Simulation summary

* CsNiFeF6 (space group Imma, no. 74): r²SCAN+U largest local moment 4.07 μ_B, magnetic polarization J 0.25 T, FM stabilisation energy against the most favourable competing order -43 meV per magnetic atom
* La3PtSi2 (space group Pnma, no. 62): DFT (r2SCAN) (remark: the magnetic order is undecided) largest local moment 0.10 μ_B, magnetic polarization J 0.06 T, absolute spin polarisation at the Fermi level 47 %
* AgCuF4 (space group P21/c): r²SCAN+U largest local moment 0.78 μ_B, magnetic polarization J 0.00 T, FM stabilisation energy against the most favourable competing order -35 meV per magnetic atom
* BaY2CoO5 (space group Immm): r²SCAN+U largest local moment 2.45 μ_B, magnetic polarization J 0.00 T, FM stabilisation energy against the most favourable competing order -58 meV per magnetic atom
* Sc3Si2 (space group P4/mbm, no. 127): DFT (r2SCAN) (remark: the magnetic order is undecided) largest local moment 0.14 μ_B, magnetic polarization J 0.07 T, absolute spin polarisation at the Fermi level 9 %, FM stabilisation energy against the most favourable competing order 2 meV per magnetic atom
* Cr4AlB6 (space group Cmmm): DFT (r2SCAN) largest local moment 1.83 μ_B, magnetic polarization J 0.34 T, absolute spin polarisation at the Fermi level 45 %, FM stabilisation energy against the most favourable competing order 8 meV per magnetic atom
* CeRhAl4Si2 (space group P4/mmm): DFT (r2SCAN) (remark: the magnetic order is undecided) largest local moment 0.91 μ_B, magnetic polarization J 0.08 T, absolute spin polarisation at the Fermi level 3 %, FM stabilisation energy against the most favourable competing order 0.0 meV per magnetic atom [experiment: ordered moment = 1.14 μB (for Ce, at 3.2 K, by neutron diffraction, on a powder)]
* Fe6AlGe (space group P4/mmm): DFT (r2SCAN) largest local moment 2.70 μ_B, magnetic polarization J 1.80 T, absolute spin polarisation at the Fermi level 34 %, FM stabilisation energy against the most favourable competing order 47 meV per magnetic atom
* Ta5Mo4Fe (space group P4/mmm, no. 123): DFT (r2SCAN) (remark: the magnetic order is undecided) largest local moment 1.82 μ_B, magnetic polarization J 0.00 T, absolute spin polarisation at the Fermi level 0.00 %, FM stabilisation energy against the most favourable competing order -2 meV per magnetic atom
* Ta3AlC (space group Pm-3m, no. 221): DFT (r2SCAN) (remark: the magnetic order is undecided) largest local moment 0.14 μ_B, magnetic polarization J 0.17 T, absolute spin polarisation at the Fermi level 4 %, FM stabilisation energy against the most favourable competing order 3 meV per magnetic atom
* Mg2ZrSn (space group P4/mmm, no. 123): r²SCAN+rVV10 (remark: the magnetic order is undecided) largest local moment 0.18 μ_B, magnetic polarization J 0.00 T, absolute spin polarisation at the Fermi level 0.00 %, FM stabilisation energy against the most favourable competing order 0.0 meV per magnetic atom
* V2Si (space group Pnma, no. 62): DFT (r2SCAN) largest local moment 0.73 μ_B, magnetic polarization J 0.00 T, absolute spin polarisation at the Fermi level 0.00 %, FM stabilisation energy against the most favourable competing order -5 meV per magnetic atom
* Y2MgN (space group P63/mmc, no. 194): DFT (r2SCAN) (remark: the magnetic order is undecided) largest local moment 0.12 μ_B, magnetic polarization J 0.13 T, absolute spin polarisation at the Fermi level 8 %
* Fe2Al4Si5O18 (space group Cccm): r²SCAN+U (remark: the magnetic order is undecided) largest local moment 3.52 μ_B, magnetic polarization J 0.00 T, FM stabilisation energy against the most favourable competing order -1 meV per magnetic atom
* Sc7Si2Te2 (space group Imm2, no. 44): DFT (r2SCAN) largest local moment 0.39 μ_B, magnetic polarization J 0.00 T, absolute spin polarisation at the Fermi level 0.00 %, FM stabilisation energy against the most favourable competing order -4 meV per magnetic atom
* sodium manganese trichloride (NaMnCl3) (space group R-3, no. 148): r²SCAN+U+rVV10 (remark: the magnetic order is undecided) largest local moment 4.49 μ_B, magnetic polarization J 0.00 T, FM stabilisation energy against the most favourable competing order 0.0 meV per magnetic atom
* NdScSi (space group I4/mmm, no. 139): DFT (r2SCAN) (remark: 4f moments left out) largest local moment 0.25 μ_B, magnetic polarization J 0.16 T, absolute spin polarisation at the Fermi level 44 %, FM stabilisation energy against the most favourable competing order 13 meV per magnetic atom
* Fe2Co3Si (space group Cmmm, no. 65): DFT (r2SCAN) largest local moment 3.11 μ_B, magnetic polarization J 1.86 T, absolute spin polarisation at the Fermi level 2 %, FM stabilisation energy against the most favourable competing order 165 meV per magnetic atom
* Fe5CoGa2 (space group P-4m2, no. 115): DFT (r2SCAN) largest local moment 2.74 μ_B, magnetic polarization J 1.72 T, absolute spin polarisation at the Fermi level 48 %, FM stabilisation energy against the most favourable competing order 89 meV per magnetic atom
* Y12Ni6Pb (space group Im-3, no. 204): DFT (r2SCAN) (remark: the magnetic order is undecided) largest local moment 0.09 μ_B, magnetic polarization J 0.05 T, absolute spin polarisation at the Fermi level 15 %
* Ag2HfF7 (space group Cmcm): DFT (r2SCAN) largest local moment 0.63 μ_B, magnetic polarization J 0.00 T, FM stabilisation energy against the most favourable competing order -8 meV per magnetic atom
* Ti3Co5B2 (space group P4/mbm, no. 127): DFT (r2SCAN) largest local moment 0.97 μ_B, magnetic polarization J 0.00 T, absolute spin polarisation at the Fermi level 0.00 %, FM stabilisation energy against the most favourable competing order -8 meV per magnetic atom
* Sc2V3O8 (space group C2/m, no. 12): DFT (r2SCAN) largest local moment 1.38 μ_B, magnetic polarization J 0.00 T, FM stabilisation energy against the most favourable competing order -16 meV per magnetic atom
* cesium manganese ferrocyanide (Cs2MnFe(CN)6) (space group Fm-3m, no. 225): DFT (r2SCAN) largest local moment 4.22 μ_B, magnetic polarization J 0.20 T, FM stabilisation energy against the most favourable competing order 1 meV per magnetic atom
* FeCo (space group R-3m, no. 166): DFT (r2SCAN) largest local moment 2.99 μ_B, magnetic polarization J 2.38 T, absolute spin polarisation at the Fermi level 57 %, FM stabilisation energy against the most favourable competing order 225 meV per magnetic atom [experiment: Fe0.5Co0.5 (alloy): ordered moment = 2.9 μB (for Fe, neutron diffraction); FeCo (phase not stated): saturation magnetisation = 2.45 T (Permendur, nominal 50% Co)]
* Hf4Fe2In5 (space group P2/m, no. 10): DFT (r2SCAN) largest local moment 1.49 μ_B, magnetic polarization J 0.09 T, absolute spin polarisation at the Fermi level 18 %, FM stabilisation energy against the most favourable competing order 7 meV per magnetic atom
* TiSiO3 (space group C2/m, no. 12): r²SCAN+U+rVV10 (remark: the magnetic order is undecided) largest local moment 0.69 μ_B, magnetic polarization J 0.00 T
* MnSi2O6 (space group P42/mnm, no. 136): r²SCAN+U largest local moment 2.56 μ_B, magnetic polarization J 0.00 T, FM stabilisation energy against the most favourable competing order -1 meV per magnetic atom
* HfZrN (space group P3m1, no. 156): DFT (r2SCAN) largest local moment 0.04 μ_B, magnetic polarization J 0.05 T, absolute spin polarisation at the Fermi level 14 %
* BaSrCu2O4 (space group P4/mmm, no. 123): r²SCAN+U largest local moment 0.53 μ_B, magnetic polarization J 0.00 T, FM stabilisation energy against the most favourable competing order -115 meV per magnetic atom
* Fe2Ni3 (space group C2/m, no. 12): DFT (r2SCAN) largest local moment 3.03 μ_B, magnetic polarization J 1.67 T, absolute spin polarisation at the Fermi level 59 %, FM stabilisation energy against the most favourable competing order 88 meV per magnetic atom [experiment: Fe0.4Ni0.6 (alloy, Fm-3m): saturation moment per atom = 1.5 μB (magnetisation)]
* Cu2ZnMn3O8 (space group P4332, no. 212): r²SCAN+U largest local moment 2.80 μ_B, magnetic polarization J 0.73 T, FM stabilisation energy against the most favourable competing order 12 meV per magnetic atom